monoclinic Ca4Hf4O11 in Pm was studied in r2SCAN meta-GGA, where its total magnetic moment per atom equals 0.00 μB per atom.
tetragonal AgAu7Al2 in I4/mmm was studied in r2SCAN meta-GGA, where its theoretical energy band gap equals 0.00 eV.
Fe7Ir in Im-3m was studied in PBEsol+DMFT at 600 K with a fixed double counting, where its DMFT magnetic-ion character of the band-edge states (lesser of the two edge values, 0 if there is no gap or a broad band defines it) equals 0.00 % and its site-averaged persistent magnetic moment μ_Fe in DMFT equals 2.11 μB.
CuCrRhSe4 in Imma was studied in r2SCAN meta-GGA, where its maximum magnetic moment on an individual atom equals 2.81 μB, its magnetization equals 0.20 T, its absolute value of the spin polarization at E_F equals 12 % and its energetic preference for ferromagnetism over the lowest-lying alternative ordering equals 10 meV per magnetic atom. When CuCrRhSe4 (spinel, Fd-3m) is measured, the saturation moment per atom is 0.314 μB (4.5 K).
Within r2SCAN meta-GGA, the (100) surface of ScZr3N4 in Pm-3m is found to have a surface formation energy of 1.54 J/m^2.
The (11-21) face of hexagonal tricobalt nitride was studied in r2SCAN meta-GGA, where its E_vac − E_F equals 4.88 eV.
Ge3Te4 in R-3m was studied in optB86b-vdW, where its mean atomic volume equals 27.4 Å³/atom.
The (001) face of tetragonal Sr2CuO2Se in P4/mmm was studied in r2SCAN meta-GGA (remark: may be polar), where its surface formation energy equals 1.74 J/m^2.
The (110) face of orthorhombic MgScCrS4 in Imma was studied in r2SCAN meta-GGA (remark: may be polar), where its surface formation energy equals 0.81 J/m^2.
The (100) face of sulvanite-type copper vanadium telluride was studied in r²SCAN+rVV10, where its valence band maximum below the vacuum level equals 4.40 eV.
Within r2SCAN meta-GGA, β-iron monoboride in Pnma is found to have a shear modulus of 165 GPa and an elastic modulus (E) of 401 GPa. Experiment gives it a Young's modulus of 343 GPa (298 K).
tetragonal tin(IV) fluoride in I4/mmm was studied in HSE06 hybrid DFT, where its theoretical lowest direct bandgap equals 5.86 eV.
orthorhombic palladium monosilicide was studied in r2SCAN meta-GGA, where its formation enthalpy equals -0.51 eV atom⁻¹. In experiments on PdSi (Pnma), the formation enthalpy is -57.8 kJ/mol.
cubic magnesium nitride in Ia-3 was studied in diffusion Monte Carlo on cohesion (with LDA's fixed nodes, against r²SCAN), where its diffusion Monte Carlo correction to the cohesive energy equals -0.09 eV atom⁻¹.
orthorhombic K7TaAs4 in Pmn21 was studied in r2SCAN meta-GGA, where its theoretical lowest direct bandgap equals 1.59 eV. In the lab, it shows a band gap of 1.8 eV.
Within revTPSS, Cr3Si-type Mo3Pt is found to have a formation enthalpy of -0.11 eV atom⁻¹.
orthorhombic Th5AsS4 in Immm was studied in r2SCAN meta-GGA, where its shear modulus equals 41 GPa and its elastic modulus (E) equals 111 GPa.
cementite-type Pd3Si (temperature: 300, doping: 20) was studied in a constant relaxation time in r²SCAN with spin-orbit coupling, where its thermopower at 300 K for electron doping of 10²⁰ cm⁻³ within the constant scattering time approximation equals -7 uV/K and its S (p-type, 10²⁰ cm⁻³, 300 K, constant τ) equals -7 uV/K.
trigonal ordered HgTe0.2S0.8 in P3m1 was studied in r²SCAN+rVV10, where its total magnetic moment per atom equals 0.00 μB per atom.
Within diffusion Monte Carlo on cohesion (with LDA's fixed nodes), cubic barium fluoride in Fm-3m is found to have an E_coh (DMC) of 5.41 eV atom⁻¹. Experiment gives it a cohesive energy of 5.297 eV per atom.
Within r2SCAN meta-GGA, hexagonal Tb3Pt2Cd3 in P-62m is found to have a bulk elastic modulus of 83 GPa.
ZrTi2N in C2/m was studied in derived from r²SCAN and from the RPA on formation and cohesion (on r²SCAN's orbitals), where its discrepancy in energy of formation between the random-phase approximation and the exchange-correlation functional equals 0.085 eV atom⁻¹.
Within r²SCAN+rVV10, tetragonal SrInBi2 in P4/mmm is found to have a total magnetic moment per atom of 0.00 μB per atom.
Within r²SCAN+rVV10, Sb2Si3O9 in P63/m is found to have a mean atomic volume of 13.4 Å³/atom.